DFT results

BN in #187, +2% biaxial strain in the (0001) plane | r²SCAN+rVV10 | lowest zone-centre optic mode frequency (negative when imaginary): 57.67 cm⁻¹
hexagonal WN in #187, +3% biaxial strain in the (0001) plane | PET-MAD-S 1.6 (machine-learned potential) | lowest zone-centre optic mode frequency (negative when imaginary): 369.1 cm⁻¹
ZrTiO4 in P21212 | PBE | lowest zone-centre optic mode frequency (negative when imaginary): 79.36 cm⁻¹ | relative permittivity εr (electronic contribution, averaged over directions): 6.237 | n∞ (orientational average): 2.497; vs experiment: ZrTiO4 (Pbcn): refractive index = 2.2 (film, at 500 nm)
thallium copper oxide TlCu₃O₂ in #166 | SevenNet-l3i5 (machine-learned potential) | lowest zone-centre optic mode frequency (negative when imaginary): 48.24 cm⁻¹
beta-Si3N4 in P63/m, started as P63/m | PBEsol | lowest zone-centre optic mode frequency (negative when imaginary): 174.0 cm⁻¹ | relative permittivity εr (electronic contribution, averaged over directions): 4.317; vs experiment: electronic permittivity = 4
Al₂PAs in #160, +0.75% uniaxial strain along [11-20] | SevenNet-l3i5+D3(BJ) (machine-learned potential) | lowest zone-centre optic mode frequency (negative when imaginary): 85.87 cm⁻¹
zinc-blende SiC, -2.4% uniaxial strain along [001] | RPBE | lowest zone-centre optic mode frequency (negative when imaginary): 773.6 cm⁻¹
BePb₂S₂Se in #156 | PET-OMAD-S (machine-learned potential) | lowest zone-centre optic mode frequency (negative when imaginary): -88.86 cm⁻¹
cubic Rb₂Te | PBE | lowest zone-centre optic mode frequency (negative when imaginary): 68.84 cm⁻¹
SnPbPAs in #160 | PBE+D3(BJ) | lowest zone-centre optic mode frequency (negative when imaginary): 32.03 cm⁻¹
PdAuAgIn intermetallic in #166 | MACE-MPA-0 (machine-learned potential) | lowest zone-centre optic mode frequency (negative when imaginary): 35.57 cm⁻¹
niobium tungsten oxide Nb₃WO₈ in #65 | SevenNet-0 (machine-learned potential) (remark: doubtful: it relaxed to a cell whose proportions differ from the given one's by over 8%) | lowest zone-centre optic mode frequency (negative when imaginary): 74.16 cm⁻¹